Calculated properties

formula & space group & case & theory & remark & result & experiment \\
\hline
NaCaIn$_{3}$P$_{4}$ & #215 & - & MACE-MPA-0+D3(BJ) (machine-learned potential) & - & formation energy -0.29 eV/atom & - \\
TiNiSi$_{2}$ & #123 & -1.5% biaxial strain in the (001) plane & PBEsol & - & density of states within about 0.2 eV of the Fermi level 0.498 states/eV per atom; energy relative to the unstrained cell 5.870 meV/atom; mean in-plane stress, positive in tension -4.665 GPa & - \\
In$_{2}$GaAl$_{2}$N$_{5}$ & #160 & -2.4% biaxial strain in the (0001) plane & PBEsol & - & lattice constant a 3.198 Å; lattice constant c 41.08 Å; density 5.796 g/cm³; mean distance to the nearest neighbour 1.930 Å; shortest distance from Al to its first shell of neighbours 1.856 Å; longest distance from Al to its first shell of neighbours 1.936 Å & - \\
CoRu & #129 & - & PBE & - & density of states within about 0.2 eV of the Fermi level 1.322 states/eV per atom; mean Fermi velocity 3.733 10⁵ m/s; spin polarisation near the Fermi level -12.33 %; largest spin moment on one atom 1.299 μB & - \\
Cs3AgS & P63/mmc & - & PBEsol & - & formation energy -0.45 eV/atom & - \\
trigonal IrTe$_{2}$ & - & - & LDA & - & density of states at the Fermi level 0.596 states/eV per atom; mean Fermi velocity 5.864 10⁵ m/s & - \\
BaAl$_{2}$HfO$_{6}$ & #155 & - & optB86b-vdW & - & computed smallest direct gap 3.143 eV & - \\
LiAs & #123 & - & r2SCAN & - & volume 16.2 Å³/atom & LiAs (P21/c): volume 18.01 Å³/atom (diffraction) \\
Ga$_{7}$AlN$_{2}$P$_{6}$ & #160 & - & MACE-MPA-0 (machine-learned potential) & - & formation energy -0.36 eV/atom & - \\
Ca$_{6}$AuIn & #12 & - & PET-OMAD-S (machine-learned potential) & - & volume 32.7 Å³/atom & - \\
ZnCdTe$_{2}$ & #115 & - & GLLB-SC & - & computed band gap 1.61 eV & - \\
VNiP & #216 & - & PBEsol & - & volume 13.0 Å³/atom & - \\
HfGe$_{4}$SiN$_{8}$ & #160 & +1.6% biaxial strain in the (10-10) plane & HSE06@PBE & - & computed band gap 2.84 eV & - \\
LiYZnP$_{2}$ & #47 & - & PBEsol & - & formation energy -0.77 eV/atom & - \\
AgIn & #221 & - & PBEsol & - & volume 19.9 Å³/atom & - \\
WMo$_{2}$ & #164 & +2.4% uniaxial strain along [0001] & PET-OMAD-S (machine-learned potential) & without LO-TO splitting & highest zone-center phonon frequency 233 cm-1 & - \\
FeCo$_{9}$ & #187 & at 4.5 GPa & LDA & - & net magnetic moment 1.60 μB/atom & - \\
WMoS$_{4}$ & - & two-dimensional structure & revPBE+SOC & - & electron affinity 4.09 eV & - \\
Sc3CoB2C2 & Imm2 & -1% biaxial strain in the (010) plane & PBEsol & - & lattice constant a 3.443 Å; lattice constant b 4.455 Å; lattice constant c 12.01 Å; density 4.316 g/cm³; mean distance to the nearest neighbour 1.905 Å; shortest distance from Co to its first shell of neighbours 2.057 Å & - \\
wurtzite CdS & - & - & WC & without LO-TO splitting & highest zone-center phonon frequency 297 cm-1 & CdS (F-43m): highest zone-centre phonon 246 cm⁻¹ (film, 4.1 nm, 100 K, in situ resonant Raman) \\
InSbTe$_{3}$ & - & two-dimensional structure & PBEsol & doubtful & ionization energy 4.85 eV & - \\
CoAg & P63/mmc & - & PBEsol & - & volume 13.8 Å³/atom & - \\
NiAs-type MgTe & P63/mmc & -1% biaxial strain in the (10-10) plane & BLYP & - & volume 28.1 Å³/atom & unstrained MgTe (P63mc): volume 32.42 Å³/atom (diffraction) \\
SrCeO$_{3}$ & #156 & +2.4% biaxial strain in the (0001) plane, other dimensions held & PBE & - & static dielectric constant 43.6 & - \\